Calculated properties

Within PET-MAD-S 1.6 (machine-learned potential), Sn4GeSiC2 (space group Pm) is found to have an atomic volume of 22.3 Å³ per atom. NiCu6 (space group C2/m) was studied in HSE12, where its density of states N(E) averaged over approximately EF ± 0.2 eV equals 0.248 states/eV per atom. Within r2SCAN+SOC, Pd6AuCu2Sn3 (space group Pmmm) (remark: doubtful: it includes the strain energy of another functional's geometry) is found to have a formation enthalpy of -0.35 eV/atom. Within TPSS, Hf6RuGa2 (space group P-62m) (at 8 GPa) is found to have a calculated energy band gap of 0.00 eV. Within WC, Ba3Ga2O6 (space group I4/mmm) is found to have a harmonic mean of the directional hole effective masses of 1.121 mₑ. Within r²SCAN, TbPtP (space group F-43m) is found to have an atomic volume of 20.8 Å³ per atom. Within r²SCAN, SrSnTi2O6 (space group R3) is found to have a bulk modulus B of 75 GPa. Within vdW-DF-cx, fcc cobalt is found to have an elastic stiffness constant C12 of 188.1 GPa, an elastic stiffness constant C44 of 160.1 GPa, a maximum local spin moment of 1.606 μB, a Voigt-Reuss-Hill Poisson ratio ν_VRH of 0.292, a polycrystalline longitudinal sound velocity of 6.375 km/s and a polycrystalline shear wave velocity of 3.456 km/s. In experiments on it, the C12 is 160 GPa (298 K), the C44 is 92 GPa (298 K) and the Poisson's ratio is 0.337 (β (fcc), 298 K). In experiments on Co (P63/mmc), the longitudinal speed of sound is 5.827 km/s (298 K). In experiments on Co (cubic close-packed (fcc), nanocrystalline, Fm-3m), the ordered moment is 1.8 μB (film, 21.6 nm, for Co, 300 K, SQUID magnetometry). In experiments on Co (hcp, P63/mmc), the transverse speed of sound is 3037 m/s, or 3.037 km/s (polycrystal). CoNi4 (space group R-3m) (+2.4% strain along [0001], no Poisson relaxation) was studied in EAM (force field), where its strain energy Es equals 7.007 meV/atom and its stress along the uniaxial loading direction (positive for tension) equals 8.326 GPa. Hf7Mo (space group P4/mmm) was studied in AM05, where its atomic volume equals 20.8 Å³ per atom. Ti3CoPt2Si3 (space group P3m1) (biaxial ε∥ = +1%, (0001) plane) was studied in PBEsol, where its density of states N(E) averaged over approximately EF ± 0.2 eV equals 0.578 states/eV per atom, its strain energy Es equals 1.924 meV/atom and its mean in-plane normal stress in the tension-positive convention equals 1.997 GPa. Within PBEsol, PdInF6 (space group P-1) (uniaxial strain ε = +2.4% along [100]) (remark: doubtful: the average over energy may be far from the value at the Fermi level itself, and can even change the other way) is found to have a density of states N(E) averaged over approximately EF ± 0.2 eV of 0.603 states/eV per atom. Pb5MgSe3S3 (space group P4/mmm) was studied in r²SCAN, where its calculated direct band gap equals 0.672 eV. Within rMS-RPBEl, BaInAlF6 (space group P312) (remark: doubtful: it relaxed to a cell whose proportions differ from the given one's by over 8%) is found to have a formation enthalpy of -3.03 eV/atom. Within r²SCAN, Ta3Ti2W3 (space group Immm) is found to have a calculated energy band gap of 0.00 eV. Within LAK, FeCoPdNi (space group P2/m) (+1% biaxial strain parallel to (001), zero out-of-plane strain) is found to have a density of states N(E) averaged over approximately EF ± 0.2 eV of 0.554 states/eV per atom, a ⟨vF⟩ of 4.297 10⁵ m/s, a spin polarization P close to the Fermi level of -54.54 % and a maximum local spin moment of 3.156 μB. Mn3GeSn2 (space group P6/mmm) (spins alternating (0001) planes) was studied in MGGAC, where its magnetization M equals 0.00 Bohr magnetons per atom. Pb2ScBiO6 (space group R-3) (uniaxial strain ε = -0.75% along [0001]) was studied in PBEsol, where its atomic volume equals 14.0 Å³ per atom. TaCrAl6 (space group P4/mmm) was studied in LDA, where its formation enthalpy equals -0.22 eV/atom. TiNi3 (space group Fm-3m) was studied in EAM (force field), where its atomic volume equals 12.7 Å³ per atom. Experiment gives TiNi3 (P63/mmc) a volume of 11.67 Å³/atom (diffraction). LaPdGaSi (space group Cmcm) was studied in PBEsol+DMFT, where its maximum dynamically screened moment of a d shell in the paramagnetic state equals 0.029 μB, its largest instantaneous d-shell moment m_inst equals 0.794 μB and its quasiparticle mass renormalisation equals 1.005. Within r2SCAN+D3(BJ), NbMo3Se6Te2 (space group P3m1) (external pressure of 2 GPa) is found to have a dilatation ΔV/V of -3.907 %. Within r²SCAN, Nb2VPt (space group P42/mmc) (ferromagnetic) is found to have a density of states N(E) averaged over approximately EF ± 0.4 eV of 0.895 states/eV per atom, a spin polarization P close to the Fermi level of 12.99 % and a maximum local spin moment of 0.818 μB. Within PET-OMat-S (machine-learned potential), Mg8S5Se2Te (space group P3m1) is found to have a bulk modulus B of 48 GPa. Sc5TiZn6 (space group Immm) was studied in PBEsol, where its atomic volume equals 17.4 Å³ per atom. Within HSE06, PbSn4CdSe6 (space group P2/m) (remark: doubtful: it includes the strain energy of another functional's geometry) is found to have a formation enthalpy of -0.45 eV/atom. NaCl-type cerium nitride (+1% biaxial strain parallel to (111), zero out-of-plane strain) was studied in r²SCAN (remark: doubtful), where its density of states N(E) averaged over approximately EF ± 0.2 eV equals 1.248 states/eV per atom. Ca2RhZnO6 (space group C2/m) was studied in PBEsol, where its reflectance R at λ = 589 nm equals 14.64 %, its n at 589 nm equals 1.633, its k at 589 nm equals 0.848, its n at 193 nm equals 1.643 and its k at 193 nm equals 0.777. neptunium nitride (space group P63/mmc) was studied in PBEsol, where its density of states N(E) averaged over approximately EF ± 0.2 eV equals 1.756 states/eV per atom, its ⟨vF⟩ equals 1.457 10⁵ m/s, its spin polarization P close to the Fermi level equals 47.00 %, its Voigt–Reuss–Hill shear modulus equals 60.40 GPa, its Young's modulus (Voigt–Reuss–Hill average) equals 160.7 GPa and its maximum local spin moment equals 2.551 μB. Experiment gives NpN (Fm-3m) an ordered moment of 1.4 μB (polycrystal, for Np). NiPt2Cu3 (space group Pmmm) was studied in PBEsol, where its bulk modulus B equals 214 GPa. CsCl-type IrAl (uniaxial strain ε = +1.5% along [001]) was studied in r²SCAN (remark: doubtful), where its ⟨vF⟩ equals 4.215 10⁵ m/s. Within r²SCAN, Ga2AlB2P5 (space group R3m) (ordering with R3m symmetry, 36% of pairs unlike) is found to have a formation enthalpy of -0.30 eV/atom.